PBE gives V2Pt (space group I4/mmm) a V/N of 14.2 Å³ per atom.

r²SCAN predicts that Fe2La2S5 (space group Cmc21) has a maximum local magnetic moment of 3.39 Bohr magnetons, a magnetisation μ_0M of 0.00 T and a magnetic energy difference ΔE = E_other − E_FM (lowest-energy other order) of -13 meV per magnetic atom.

HSE06+D3 gives YHBr2 (space group P63/mmc) a V/N of 21.1 Å³ per atom.

PBE predicts that NbNaO3 (space group P21/c) has a V/N of 12.4 Å³ per atom. Experimentally, NbNaO3 (Pbcm) has a volume of 11.89 Å³/atom (diffraction).

r²SCAN gives AuTlTe (space group P4/nmm) a D_calc of 9.91 g/cm³ and a crystal binding energy relative to isolated atoms of 2.70 eV per atom.

r²SCAN gives GdBaRbH6 (space group P-62m) a V/N of 15.6 Å³ per atom.

r²SCAN predicts that ReCr5B4 (space group Amm2) has an E_form of -0.28 eV per atom.

r²SCAN+U predicts that TcMnI2Br4 (space group P1) has a D_calc of 4.50 g/cm³.